Calculated properties

* BiOI (space group P4/nmm): HSE calculated Eg^dir 2.73 eV, volumetric mass density 7.32 g/cm³, ΔE vs. competing phases -17 meV/atom [measured: smallest direct gap 1.94 eV (298 K, optical absorption), density 7.92 g/cm³]
* BiClCs₂F₄ (space group Amm2): HSE calculated Eg^dir 5.01 eV
* KSnAs (potassium tin arsenide) (space group P6₃mc): HSEsol calculated Eg^dir 0.95 eV, volumetric mass density 4.20 g/cm³, ΔE vs. competing phases -49 meV/atom
* AsBaHZn (space group P4/nmm): r²SCAN calculated Eg^dir 0.55 eV
* CdSiTe₄Tl₂ (space group I4̄2m): HSE calculated Eg^dir 1.06 eV
* Be2(BO3)(OH) (space group Pbca): HSE calculated Eg^dir 7.87 eV
* wurtzite BP: GGA-PBE calculated Eg^dir 2.74 eV [measured: BP (F-43m): smallest direct gap 4.25 eV (film, photo- and electroreflectance)]
* orthorhombic KNbO₃: r2SCANh calculated Eg^dir 4.25 eV, volumetric mass density 4.63 g/cm³, ΔE vs. competing phases -94 meV/atom [measured: density 4.617 g/cm³ (orthorhombic)]